First-principles data

formula	symmetry	system	lab value	method	remark	result
monoclinic FePO4	P21/c	-	FePO4 (Pnma): ordered moment 4.15 μB (for Fe, at 2 K, by neutron diffraction, on a powder)	HSE06	-	largest local moment 3.93 Bohr magnetons; Js 0.00 T; lowest energy among non-FM spin configurations, referenced to FM -25 meV per magnetic atom
Cu2HgSnTe2S2	C2	-	-	r2SCAN	-	V/N 25.5 Å3/atom
TbRhGe	Pnma	-	volume 18.94 Å³/atom (diffraction)	r2SCAN	-	V/N 18.8 Å3/atom
La3HgO2	P-3m1	-	-	r2SCAN	-	largest local moment 0.13 Bohr magnetons; Js 0.11 T; magnitude of the spin polarisation P at the Fermi energy 15 %
ordered Mg0.125Cd0.875O	P3m1	-	-	r2SCAN	-	magnetization M 0.00 μ_B/atom
ZnBe2Se3	Cc	-	-	r2SCAN	-	V/N 18.9 Å3/atom
YFe10Si2	Immm	-	-	r2SCAN	-	modulus of elasticity in shear 82 GPa; elastic modulus 205 GPa
Ni2O3	R-3c	-	-	r²SCAN+U	-	modulus of elasticity in shear 82 GPa; elastic modulus 216 GPa
HoTiGe	P4/nmm	-	-	LDA	-	B0 103 GPa
LaPt2Al2 (001)	I4/mmm	slab: large	-	BEEF-vdW, on RPBE's structures	-	CO adsorption energy (BEEF-vdW) -1.23 eV
BiGaO3	Pcca	-	-	r²SCAN+rVV10	-	modulus of elasticity in shear 45 GPa; elastic modulus 117 GPa
SrRh2Ge2	I4/mmm	-	-	r2SCAN	-	calculated density 7.64 g/cm³; E_compound − E_competing phases -110 meV/atom; cohesive energy Ec 4.94 eV atom⁻¹; density of states at the Fermi level 0.27 per eV per atom
Mg3HgFe4P16O48	P2	-	-	r²SCAN+U	-	magnetization M 0.00 μ_B/atom
Pb4Zr3TiO12	Pm	-	-	r2SCAN	-	self-trapped electron level depth 1.43 eV; EST (electron) 0.62 eV; electron self-trapping energy at a metal or metalloid site 0.62 eV
Co8Ni23Sn	P4/mmm	-	-	r2SCAN	the magnetic order is undecided	largest local moment 2.08 Bohr magnetons; Js 1.04 T; magnitude of the spin polarisation P at the Fermi energy 76 %; lowest energy among non-FM spin configurations, referenced to FM 56 meV per magnetic atom
Cu2GeTe3	Imm2	-	-	r²SCAN+rVV10	-	B0 59 GPa
PuNi2Ga	P63/mmc	-	-	r2SCAN	-	magnetization M 0.00 μ_B/atom
SrCa7Zr12O32	Cm	-	-	r2SCAN	-	modulus of elasticity in shear 51 GPa; elastic modulus 135 GPa
Tl16Hg7NbTe16	P1	-	-	HSE06	-	computed VBM–CBM gap 0.88 eV
Y4GeS3	R-3m	-	-	r2SCAN	-	magnetization M 0.00 μ_B/atom
CdNi4O8	R-3m	-	-	r2SCAN	-	magnetization M 0.00 μ_B/atom
O3-NaCrO2	R-3m	neutral O-site vacancy	-	r²SCAN+U	-	vacancy-induced change in total magnetic moment 0.00 Bohr magnetons
SrSiN2	P21/c	-	-	r²SCAN+rVV10	-	modulus of elasticity in shear 39 GPa; elastic modulus 104 GPa
MgCrTi(PO4)3 (11-26)	R3c	-	-	r²SCAN+U	perhaps lowered by a distortion	surface energy per unit area 0.97 J/m2
Ho2HgO4	C2/m	-	-	r2SCAN	-	formation energy per atom -2.93 eV atom⁻¹
Ba5CaMo4O18	C2	-	-	HSE06	-	computed VBM–CBM gap 4.34 eV
ZnGaPS	R3m	-	-	a search for surface states (r²SCAN)	-	computed in-gap extent of unoccupied surface states below the bulk CBM 0.19 eV; computed extent of occupied surface states into the band gap 0.00 eV; computed combined extension of occupied and unoccupied surface states into the gap 0.19 eV
Ni3RhGe2	Pmc21	-	-	r2SCAN	-	calculated density 9.51 g/cm³; E_compound − E_competing phases 4 meV/atom; cohesive energy Ec 4.87 eV atom⁻¹; density of states at the Fermi level 0.31 per eV per atom
ReTe2	P-1	H in an interstitial position	-	r²SCAN+rVV10, against HSE06's band edges	-	distance of the deepest charge transition level from the closer band edge 0.20 eV; donor ionization energy 0.20 eV; acceptor level above the VBM 0.67 eV; formation energy of interstitial H⁺ with the Fermi level at the valence band maximum 1.21 eV
Ti3O	P-31c	(0001) surface	-	r2SCAN	-	surface energy per unit area 1.97 J/m2
TlTbSe2 (0001)	R-3m	-	-	r²SCAN+rVV10	4f levels left out	semilocal electron affinity χ = E_vac − EC 2.31 eV; semilocal ionization energy 3.74 eV
La4N3 (01-18)	R-3m	-	-	rev-vdW-DF2	-	surface energy per unit area 0.80 J/m2